PET-OMat-S (machine-learned potential) run on MnAlIn in Imma (remark: not the ground state) finished: shear modulus (VRH average) = 55.85 GPa, Young's modulus (Voigt–Reuss–Hill average) = 140.2 GPa, maximum phonon frequency at Γ (simulation cell) = 318.1 1/cm, mixing energy relative to MnAl2 and MnIn2 in the P4/mmm structure = 79.81 meV per atom, Poisson's ratio (Voigt–Reuss–Hill average) = 0.255, longitudinal acoustic velocity (polycrystalline average) = 5.369 km/s
WC run on LiCaZn4Ga2Al2 in C222 finished: mean atomic volume = 18 Å³ per atom
vdW-DF3-opt2 run on niobium monoarsenide in I4_1md, no. 109, +2% (110) biaxial strain finished: min. optical phonon freq. at Γ (imag. as negative) = 139.0 1/cm
PBEsol+D3(BJ) run on H2InIBr4 in P1, no. 1 finished: mean atomic volume = 26 Å³ per atom
PET-OMAD-S (machine-learned potential) run on Al2GaInO6 in R-3, no. 148 finished: shear modulus (VRH average) = 88.59 GPa, Young's modulus (Voigt–Reuss–Hill average) = 226.2 GPa, elastic modulus C11 = 362.7 GPa, elastic modulus C12 = 125.5 GPa, elastic modulus C13 = 76.36 GPa, elastic modulus C33 = 265.4 GPa
r2SCAN run on Li4S3OH4 in Pm, no. 6 finished: mean atomic volume = 13 Å³ per atom
r2SCAN run on AlInMgSe4 in I-4, no. 82 finished: mean atomic volume = 27 Å³ per atom
LAK run on ScCuOTe in P4/nmm (remark: doubtful: it includes the strain energy of another functional's geometry) finished: E_f = -1.8 eV per atom
M06-SX run on AlGaScN3 in P3m1, no. 156 finished: theoretical min. direct gap = 3.647 eV
vdW-DF3-opt1 run on BiIn2P in P-4m2, no. 115 finished: theoretical Eg = 0.0 eV
PET-OMat-S (machine-learned potential) run on ScNiF6 in R-3 finished: min. optical phonon freq. at Γ (imag. as negative) = 99.04 1/cm
PET-MAD-S 1.6 (machine-learned potential) run on Pd in R-3m finished: mean atomic volume = 15 Å³ per atom [measured: Pd (Fm-3m): volume 14.75 Å³/atom (diffraction)]
r²SCAN+D4 run on carborundum in P4_2/mnm, no. 136, ε_[100] = -3%, uniaxial finished: theoretical Eg = 2.4 eV [measured: unstrained SiC (4H, P63mc): band gap 3.23 eV (approximate)]
HSE06 run on AlAgSr2 in Amm2, no. 38 finished: E_f = -0.2 eV per atom
mBEEF run on InBiLaS4Cl in Cm, no. 8 (remark: doubtful: it includes the strain energy of another functional's geometry) finished: E_f = -1.2 eV per atom
LDA run on InAl2PAs2 in I-4m2 finished: E_f = -0.4 eV per atom